Computed values

rev-vdW-DF2 predicts that Ge5Te6 (R-3m) has a unit-cell edge length a of 4.110 angstrom, a length of lattice vector c of 61.69 angstrom, a ρ of 6.232 g/cm^3 and an average nearest-neighbor distance ⟨d<sub>NN</sub>⟩ of 2.867 angstrom. r²SCAN+D3(BJ) predicts that SbO<sub>2</sub>IF<sub>8</sub> (P2<sub>1</sub>/c) (external pressure of 8 GPa) has a unit-cell edge length a of 5.067 angstrom, a cell length b of 9.222 angstrom, a length of lattice vector c of 11.56 angstrom, a ρ of 5.392 g/cm^3, an average nearest-neighbor distance ⟨d<sub>NN</sub>⟩ of 1.829 angstrom and a shortest F–neighbor distance in the first coordination shell of 1.813 angstrom. Experimentally, SbO2IF8 (P21/c) has a = 5.72, b = 9.96, c = 12.56 Å (single crystal, single-crystal X-ray diffraction, on the paper's own axes). rVV10 gives niobium vanadium sulfide (NbVS<sub>4</sub>) (C2/m) a unit-cell edge length a of 24.57 angstrom, a cell length b of 3.313 angstrom, a length of lattice vector c of 5.721 angstrom, a ρ of 3.989 g/cm^3, an average nearest-neighbor distance ⟨d<sub>NN</sub>⟩ of 2.427 angstrom and an angle between the a and c axes of the conventional cell of 103.4 deg. PBEsol gives a 2D sheet of CoCrS<sub>2</sub>Br<sub>2</sub> a unit-cell edge length a of 3.409 angstrom, a cell length b of 9.009 angstrom, an average nearest-neighbor distance ⟨d<sub>NN</sub>⟩ of 2.312 angstrom, an out-of-plane distance between the outermost atoms of 5.747 angstrom, a shortest S–neighbor distance in the first coordination shell of 2.206 angstrom and a longest S bond length in the first coordination shell of 2.393 angstrom. r2SCAN predicts that titanium nickel arsenide (TiNi<sub>6</sub>As) (P4/mmm) has a unit-cell edge length a of 3.560 angstrom, a length of lattice vector c of 7.133 angstrom, a ρ of 8.724 g/cm^3 and an average nearest-neighbor distance ⟨d<sub>NN</sub>⟩ of 2.515 angstrom. r2SCAN predicts that gallium aluminum phosphide (GaAl<sub>2</sub>P<sub>3</sub>) (P3m1) (+0.8% strain applied along the [0001] axis) has a unit-cell edge length a of 3.859 angstrom, a length of lattice vector c of 9.539 angstrom, a ρ of 2.924 g/cm^3, an average nearest-neighbor distance ⟨d<sub>NN</sub>⟩ of 2.368 angstrom, a shortest P–neighbor distance in the first coordination shell of 2.366 angstrom and a longest P bond length in the first coordination shell of 2.382 angstrom. r²SCAN+D3(BJ) gives C12H14Cl4N4O2Pt (P-1) (at 3 GPa) a unit-cell edge length a of 6.702 angstrom, a cell length b of 6.957 angstrom, a length of lattice vector c of 7.968 angstrom, a ρ of 2.720 g/cm^3, an average nearest-neighbor distance ⟨d<sub>NN</sub>⟩ of 1.259 angstrom and a shortest N–neighbor distance in the first coordination shell of 1.010 angstrom. In the lab, C12H14Cl4N4O2Pt (P-1) shows a = 6.889, b = 7.707, c = 8.203 Å (single crystal, 173 K, single-crystal X-ray diffraction, on the paper's own axes). PBEsol predicts that intermetallic W<sub>5</sub>Co (Cmmm) has a unit-cell edge length a of 4.351 angstrom, a cell length b of 13.01 angstrom, a length of lattice vector c of 3.162 angstrom, a ρ of 18.14 g/cm^3, an average nearest-neighbor distance ⟨d<sub>NN</sub>⟩ of 2.654 angstrom and a shortest Co–neighbor distance in the first coordination shell of 2.657 angstrom. HSE06+D3 gives Si<sub>2</sub>H<sub>6</sub>O<sub>2</sub>S (Cmcm) (remark: doubtful: two programs disagree under rVV10) a unit-cell edge length a of 7.663 angstrom. PBEsol gives intermetallic Ti<sub>3</sub>Co<sub>5</sub>Al<sub>4</sub> (Pmm2) ((010) biaxial strain, ε = +4.5%) a unit-cell edge length a of 2.988 angstrom, a cell length b of 3.922 angstrom, a length of lattice vector c of 13.66 angstrom, a ρ of 5.666 g/cm^3, an average nearest-neighbor distance ⟨d<sub>NN</sub>⟩ of 2.503 angstrom and a shortest Al–neighbor distance in the first coordination shell of 2.465 angstrom. HSE06 predicts that CuAlSiTe<sub>4</sub> (I-4) ((001) biaxial strain, ε = -2%) has a unit-cell edge length a of 5.976 angstrom, a length of lattice vector c of 11.44 angstrom, a ρ of 5.113 g/cm^3, an average nearest-neighbor distance ⟨d<sub>NN</sub>⟩ of 2.549 angstrom, a shortest Si–neighbor distance in the first coordination shell of 2.526 angstrom and a longest Si bond length in the first coordination shell of 2.526 angstrom. Experimentally, unstrained CuAlSiTe4 (tetragonal) has a density of 4.86 g/cm³ (calculated from X-ray cell). r2SCAN gives Mo2Co3Si4 (Imm2) a unit-cell edge length a of 3.846 angstrom, a cell length b of 11.59 angstrom, a length of lattice vector c of 5.466 angstrom, a ρ of 6.556 g/cm^3, an average nearest-neighbor distance ⟨d<sub>NN</sub>⟩ of 2.340 angstrom and a shortest Mo–neighbor distance in the first coordination shell of 2.356 angstrom. HSE06 predicts that CaCdOS (P6<sub>3</sub>mc) has a unit-cell edge length a of 3.851 angstrom, a length of lattice vector c of 12.31 angstrom, a ρ of 4.215 g/cm^3, an average nearest-neighbor distance ⟨d<sub>NN</sub>⟩ of 2.286 angstrom, a shortest Ca–neighbor distance in the first coordination shell of 2.340 angstrom and a longest Ca bond length in the first coordination shell of 2.340 angstrom. r²SCAN+D3(BJ) predicts that C<sub>9</sub>H<sub>7</sub>As<sub>3</sub> (P-1) (external pressure of 4 GPa) has a unit-cell edge length a of 3.658 angstrom, a cell length b of 9.110 angstrom, a length of lattice vector c of 12.64 angstrom, a ρ of 2.771 g/cm^3, an average nearest-neighbor distance ⟨d<sub>NN</sub>⟩ of 1.251 angstrom and a shortest H–neighbor distance in the first coordination shell of 1.077 angstrom. r2SCAN gives titanium cobalt silicide (TiCoSi) (Pnma) a unit-cell edge length a of 6.099 angstrom, a cell length b of 3.693 angstrom, a length of lattice vector c of 6.821 angstrom, a ρ of 5.831 g/cm^3, an average nearest-neighbor distance ⟨d<sub>NN</sub>⟩ of 2.380 angstrom and a shortest Si–neighbor distance in the first coordination shell of 2.268 angstrom. Experimentally, it has a = 6.1 Å (powder, Guinier X-ray diffraction, on the paper's own axes). r2SCAN gives Cd<sub>5</sub>Zn<sub>2</sub>S<sub>6</sub>Se (R3m) a unit-cell edge length a of 4.080 angstrom, a length of lattice vector c of 70.45 angstrom, a ρ of 4.729 g/cm^3 and an average nearest-neighbor distance ⟨d<sub>NN</sub>⟩ of 2.461 angstrom. r2SCAN predicts that LaNiGeN (P4/nmm) has a unit-cell edge length a of 3.849 angstrom, a length of lattice vector c of 8.645 angstrom, a ρ of 7.371 g/cm^3 and an average nearest-neighbor distance ⟨d<sub>NN</sub>⟩ of 2.150 angstrom. PBEsol gives UWB4 (Cmmm) (+3% biaxial strain in the (001) plane) a unit-cell edge length a of 7.533 angstrom, a cell length b of 9.606 angstrom, a length of lattice vector c of 3.482 angstrom, a ρ of 12.26 g/cm^3, an average nearest-neighbor distance ⟨d<sub>NN</sub>⟩ of 2.003 angstrom and a shortest U–neighbor distance in the first coordination shell of 2.651 angstrom. r2SCAN gives Cu<sub>2</sub>ZnSnS<sub>2</sub>Se<sub>2</sub> (P1) a unit-cell edge length a of 5.535 angstrom, a cell length b of 5.551 angstrom, a length of lattice vector c of 6.805 angstrom, a ρ of 5.175 g/cm^3 and an average nearest-neighbor distance ⟨d<sub>NN</sub>⟩ of 2.348 angstrom. r2SCAN gives intermetallic Ni<sub>2</sub>In<sub>3</sub> (P-3m1) (-2.4% strain applied along the [0001] axis) a unit-cell edge length a of 4.408 angstrom, a length of lattice vector c of 5.189 angstrom, a ρ of 8.782 g/cm^3, an average nearest-neighbor distance ⟨d<sub>NN</sub>⟩ of 2.587 angstrom, a shortest In–neighbor distance in the first coordination shell of 2.571 angstrom and a longest In bond length in the first coordination shell of 3.140 angstrom. Measurements on unstrained Ni2In3 (δ', D5_13, P-3m1) find a = 4.387, c = 5.295 Å. HSE06 predicts that MnGa2Se4 (I-4) (-0.5% uniaxial strain along [001]) has a unit-cell edge length a of 5.756 angstrom, a length of lattice vector c of 10.80 angstrom, a ρ of 4.737 g/cm^3, an average nearest-neighbor distance ⟨d<sub>NN</sub>⟩ of 2.442 angstrom, a shortest Ga–neighbor distance in the first coordination shell of 2.421 angstrom and a longest Ga bond length in the first coordination shell of 2.422 angstrom. In the lab, unstrained MnGa2Se4 (defect chalcopyrite, I-4) shows a = 5.677, c = 10.761 Å. PBEsol gives ordered InAs<sub>0.875</sub>Sb<sub>0.125</sub> (R3) a unit-cell edge length a of 10.61 angstrom, a length of lattice vector c of 12.94 angstrom, a ρ of 6.181 g/cm^3, an average nearest-neighbor distance ⟨d<sub>NN</sub>⟩ of 2.644 angstrom, a shortest In–neighbor distance in the first coordination shell of 2.629 angstrom and a longest In bond length in the first coordination shell of 2.838 angstrom. r²SCAN+rVV10 gives Pb<sub>2</sub>In<sub>2</sub>S<sub>3</sub>Po<sub>2</sub> (P-3m1) ((0001) biaxial strain, ε = +2.4%) a unit-cell edge length a of 4.293 angstrom, a length of lattice vector c of 16.34 angstrom, a ρ of 7.377 g/cm^3, an average nearest-neighbor distance ⟨d<sub>NN</sub>⟩ of 2.957 angstrom, a shortest Po–neighbor distance in the first coordination shell of 2.930 angstrom and a longest Po bond length in the first coordination shell of 2.930 angstrom. HSE06 predicts that CaGe<sub>2</sub>O<sub>5</sub> (P-1) has a unit-cell edge length a of 5.457 angstrom, a cell length b of 5.521 angstrom, a length of lattice vector c of 6.902 angstrom, a ρ of 4.817 g/cm^3, an average nearest-neighbor distance ⟨d<sub>NN</sub>⟩ of 1.834 angstrom and a longest Ge bond length in the first coordination shell of 1.952 angstrom. Experimentally, it has c = 6.862 Å (powder X-ray diffraction, on the paper's own axes). Experimentally, CaGe2O5 (phase not stated) has a density of 4.86 g/cm³.